* CdAg2GeS2Se2 (#5): MS2 (remark: doubtful: it includes the strain energy of another functional's geometry) energy of formation -0.27 eV/atom
* LiNa2CuO2 (I4/mmm): DFT-PBEsol energy of formation -1.20 eV/atom
* ordered BeSe0.25Te0.75 (#115): PET-OMAD-S (machine-learned potential) energy of formation -0.44 eV/atom
* NiWB (#63): DFT-HSE06 (remark: doubtful: it includes the strain energy of another functional's geometry) energy of formation -0.26 eV/atom
* PdWP2 (P63/mmc): SOGGA energy of formation -0.47 eV/atom
* MgBaPO4F (#15): DFT-r2SCAN energy of formation -3.18 eV/atom
* AlV4TiC2 (#187): WC (remark: doubtful: it includes the strain energy of another functional's geometry) energy of formation -0.47 eV/atom
* Al2La3 (#71): SG4 energy of formation -0.31 eV/atom
* LiLaTe2 (R-3m): DFT-HSE06 energy of formation -1.58 eV/atom
* Bi2O2Se (#139): DFT-r2SCAN energy of formation -1.07 eV/atom; vs measured: formation enthalpy = -437.7 kJ/mol (298 K, temperature dependence of measured decomposition pressure)
* Ga2LaGe2 (#164): optB88-vdW energy of formation -0.45 eV/atom
* rhombohedral TaBiBa2O6: r2SCAN+D3(BJ)-ATM energy of formation -2.81 eV/atom
* ScLuTe (#129): DFT (LDA) energy of formation -0.87 eV/atom
* TiHfSb (I4mm): vdW-DF3-opt2 energy of formation -0.40 eV/atom
* VZrHf2N4 (#47): DFT-PBEsol energy of formation -1.74 eV/atom
* Sn2CdPb2S5 (#166): DFT (LDA) (remark: doubtful: it includes the strain energy of another functional's geometry) energy of formation -0.53 eV/atom